DFT-PBEsol gives AuKF$_{4}$ in I4/mcm a V/N of 17.3 Å³/atom. In the lab, it shows a volume of 17.01 Å³/atom (diffraction).
DFT-PBEsol gives Ga2B2As2PSb in P2 (remark: without LO-TO splitting) a highest Γ-point phonon frequency of 607 1/cm.
DFT-HSE06 predicts that CdPbSSe in C2/m has a computed minimum vertical band gap of 1.543 eV.
WC predicts that GaGd$_{3}$O in Pm-3m (remark: not the ground state) has a computed bandgap energy of 0.00 eV.
rVV10 gives Al3GaTe2SeS in Cm an electron band mass of 0.24 m_0.
DFT-r2SCAN predicts that CdTl$_{2}$GeS$_{4}$ in I-42m has a formation energy of -0.59 eV per atom.
optB88-vdW gives Zr$_{3}$SeS$_{5}$ in R3 a formation energy of -1.79 eV per atom.
DFT (LDA) predicts that BiTaNa$_{2}$O$_{6}$ in R3 (under an applied pressure of 2 GPa) has a computed bandgap energy of 1.52 eV.
SOGGA gives Ti$_{5}$S$_{4}$ in I4/m a formation energy of -1.41 eV per atom.
DFT-PBEsol predicts that Al$_{5}$Cu in Pmmm has a V/N of 15.2 Å³/atom.
DFT (LDA) predicts that Ga$_{2}$Sc$_{2}$LaN$_{5}$ in R-3m (remark: doubtful: it includes the strain energy of another functional's geometry) has a formation energy of -1.19 eV per atom.
MS0 predicts that SnLaRbBr$_{6}$ in P312 has a computed minimum vertical band gap of 3.548 eV.